DFT results

When unstrained NiFe (P4/mmm) is measured, the volume is 11.49 Å³/atom (diffraction). When orthorhombic NiFe [Pmmn] (-1% biaxial strain in the (001) plane) is calculated with DFT-PBEsol, the volume is 10.7 Å³ per atom. We ran DFT-PBEsol on an isolated sheet of GaTe (gallium monotelluride) (+2% uniaxial strain in its plane, at right angles to a shortest lattice vector) and found that its ionization energy is 5.10 eV. We ran PW91 on orthorhombic Li4AgCl5 [Immm] and found that its hole effective mass mh* harmonically averaged over directions is 1.492 m0. When trigonal InAlPAs [P3m1] is calculated with DFT (LDA) (remark: without LO-TO splitting), the highest Γ-point phonon frequency is 414 cm⁻¹.